First-principles data

At the PBEsol level, VInBa$_2$O$_6$ (P4/mmm) (lattice fixed to that of Ba$_2$InNbO$_6$) shows a density of states within about 0.2 eV of the Fermi energy of 0.105 states/eV per atom.
According to PBEsol, NiPtPd$_3$Si$_5$ (P4mm) has a density of states within about 0.2 eV of the Fermi energy of 0.373 states/eV per atom.
At the PBEsol level, an ultrathin sheet of FeBrCl (lattice fixed to that of CuBrCl) shows a density of states within about 0.2 eV of the Fermi energy of 1.085 states/eV per atom, a spin polarization around the Fermi energy of -100 % and a largest atomic spin magnetic moment of 3.416 μB.
At the LDA level, gold (Au) (under an applied pressure of 5 GPa) shows a density of states within about 0.2 eV of the Fermi energy of 0.275 states/eV per atom and a mean carrier speed at the Fermi energy of 13.58 10⁵ m/s.
At the LDA level, AlSb$_2$PTe$_5$ (P3m1) (remark: doubtful) shows a density of states within about 0.2 eV of the Fermi energy of 0.237 states/eV per atom.
According to revPBE, MoW$_2$ (P$\bar{3}$m1) (under biaxial strain of +1.5% in the (0001) plane) has a density of states within about 0.2 eV of the Fermi energy of 0.503 states/eV per atom and a mean carrier speed at the Fermi energy of 7.590 10⁵ m/s.
According to PBE, Al$_6$CuPt$_2$ (I4/mmm) (under biaxial strain of -0.75% in the (001) plane) has a density of states within about 0.2 eV of the Fermi energy of 0.362 states/eV per atom, a strain energy per atom of 0.756 meV atom⁻¹ and an average in-plane normal stress (+ tensile, − compressive) of -1.046 GPa.
At the PBEsol level, Pt$_2$Co$_3$Fe$_3$ (Pmmm) (uniaxially strained by +2.25% along [100], zero transverse strain) shows a density of states within about 0.2 eV of the Fermi energy of 0.987 states/eV per atom, a spin polarization around the Fermi energy of -60.95 % and a largest atomic spin magnetic moment of 2.817 μB.
In the lab, NbN (hexagonal epsilon, P63/mmc) shows a shear modulus of 201 GPa (ceramic, 300 K, ultrasonic measurements). In the lab, NbN (ε, hexagonal, P63/mmc) shows a Young's modulus of 480 GPa. According to r2SCAN, WC-type niobium(III) nitride has a density of states within about 0.2 eV of the Fermi energy of 0.084 states/eV per atom, a Voigt–Reuss–Hill shear modulus of 227.3 GPa, a VRH Young's modulus of 555.1 GPa, a single-crystal elastic constant C11 of 602.4 GPa, a single-crystal elastic constant C12 of 214.4 GPa and a single-crystal elastic constant C13 of 138.0 GPa.
Measurements on Cu (Fm-3m) find a shear modulus of 45 GPa (291 K), a Young's modulus of 117 GPa (fcc), a Poisson's ratio of 0.34 (polycrystal, 295 K) and a longitudinal speed of sound of 5010 m/s (298 K, rolled). According to optB86b-vdW, copper (Cu) has a density of states within about 0.2 eV of the Fermi energy of 0.296 states/eV per atom, a mean carrier speed at the Fermi energy of 11.08 10⁵ m/s, a Voigt–Reuss–Hill shear modulus of 53.48 GPa, a VRH Young's modulus of 143.3 GPa, an isotropic Poisson ratio (VRH) of 0.340 and a longitudinal wave velocity of the polycrystalline aggregate of 4.937 km s⁻¹.
According to PBE, AuBa$_2$SbS$_4$ (Pmmm) (under an applied pressure of 0.5 GPa) (remark: doubtful: it relaxed to a cell whose proportions differ from the given one's by over 8%) has a density of states within about 0.2 eV of the Fermi energy of 0.128 states/eV per atom.
According to LDA, Si$_4$C$_3$Ge (Pm) (under biaxial strain of -1% in the (001) plane) has a density of states within about 0.2 eV of the Fermi energy of 0.119 states/eV per atom.